First-principles data

cobalt chloride CoCl₂, two-dimensional (2D) nanosheet | rev-vdW-DF2 | unit-cell edge length a: 3.475 Å | mean nearest-neighbor separation: 2.416 Å | geometric thickness (center to center of the outermost atoms): 2.692 Å
TlGaSeTe, two-dimensional (2D) nanosheet | DFT (LDA) | D(E) averaged from about 0.2 eV below to about 0.2 eV above EF: 0.085 states/eV per atom
silver gallium oxide AgGaO₂ (space group P3m1) | DFT-PBEsol | mean atomic volume: 13.2 Å^3/atom; vs experiment: AgGaO2 (Pna21): volume = 13.59 Å³/atom (293 K, diffraction)
Cd₂Zn₂TeSe₂S (space group R3m), 2/2 SL | Stillinger-Weber (force field) | mean atomic volume: 25.8 Å^3/atom
Mn₂Ni₂SeSTe₂ (space group P3m1), 2/2 SL | DFT-PBE (remark: doubtful) | net spin moment: 0.79 μB per atom
SnSb₂Te₄, two-dimensional (2D) nanosheet, 2L, parallel, top-layer Te over bottom-layer Sb | rev-vdW-DF2 | electron affinity (EA): 4.47 eV
WMoCo₆ intermetallic (space group P6̄m2) | SevenNet-0 (machine-learned potential) | bulk modulus B0: 269 GPa
MgZnPI (space group Pc), 2/2 SL | DFT-PBEsol | average distance between each Zn atom and its closest neighbour: 2.272 Å | average distance between each Mg atom and its closest neighbour: 2.439 Å
SnGeSeS (space group Pm), 3 + 3 superlattice | DFT-HSE06 (remark: doubtful: differences from other cells or methods may come from unequal k-meshes, smearings or other settings) | calculated E_gap: 0.44 eV
InSbSeTe2, sheet, two layers, parallel, Te over In | PBE+D3(BJ) | bilayer binding energy: 0.405 J m-2
cadmium zinc oxide CdZnO₂ (space group P4/mmm) | PW91 | mean atomic volume: 12.0 Å^3/atom
GaSbAl₂N₂As₂ (space group P3m1), 1/1 SL | DFT-PBEsol | mean atomic volume: 18.6 Å^3/atom
aluminum gallium antimonide AlGaSb₂ (space group P3m1) | DFT-PBE | mass density: 4.690 g/cm³ | mean nearest-neighbor separation: 2.691 Å | unit-cell edge length a: 4.389 Å | c lattice constant: 7.222 Å | mean nearest-neighbour (NN) distance of aluminum for a coordination number of 4: 2.695 Å
PtSeTe, two-dimensional (2D) nanosheet, bilayer, one layer rotated by 180°, Te directly above Te | PBE+D3(BJ) (remark: doubtful) | work function Φ: 4.94 eV
SiGeS₄ (space group Pccm), 1/1 SL | DFT (LDA) | orientationally averaged effective hole mass (harmonic average): 1.393 m_e
potassium platinum sulfide K₂PtS₂ (space group Immm) | PET-MAD-S 1.6 (machine-learned potential) | mean atomic volume: 24.2 Å^3/atom; vs experiment: volume = 23.82 Å³/atom (diffraction)